Q: What does r2SCAN+rVV10 give for K2SbAsSe4 (space group C2)?
A: The heat of formation is -0.74 eV per atom.

Task: estimate the r2SCAN+rVV10 result for rhombohedral VKBr$_{6}$ (space group R$\bar{3}$) (remark: without LO-TO splitting).
Answer: top zone-centre optical mode 212 cm-1

Q: What does PBEsol give for rhombohedral SnCd$_{6}$Sc$_{2}$C (space group R$\bar{3}$m)?
A: The crystallographic density D$_{x}$ is 7.26 g/cm^3 and the electronic density of states at the Fermi level N(E$_{F}$) is 0.49 per eV per atom.

Q: What does anisotropic Eliashberg theory in PBEsol give for cubic CdBa$_{2}$Li (space group Fm$\bar{3}$m)?
A: The T$_{c}$ obtained by solving the anisotropic Eliashberg equations is 0.7 K.

Q: What does r2SCAN give for tetragonal MgBaGe (space group P4/nmm)?
A: The cell volume per atom is 28.8 Å3/atom.
In the lab, it shows a volume of 28.42 Å³/atom (diffraction).

Task: estimate the HSE06 result for tetragonal GaLiO$_{2}$ (space group I4$_{1}$/amd).
Answer: calculated energy gap 5.30 eV
Experiment gives GaLiO2 (orthorhombic, Pna21) a band gap of 5.6 eV.

Q: What does r2SCAN give for orthorhombic TlRbTe$_{3}$ (space group Imm2)?
A: The crystallographic density D$_{x}$ is 5.92 g/cm^3, the decomposition energy ΔE$_{d}$ (compound minus competing phases) is 20 meV/atom and the E$_{coh}$ per atom is 2.47 eV per atom.

Q: What does r2SCAN+D4 give for cubic AlPBr$_{4}$Cl$_{4}$ (space group F$\bar{4}$3m)?
A: The magnetic moment is 0.00 μB per atom.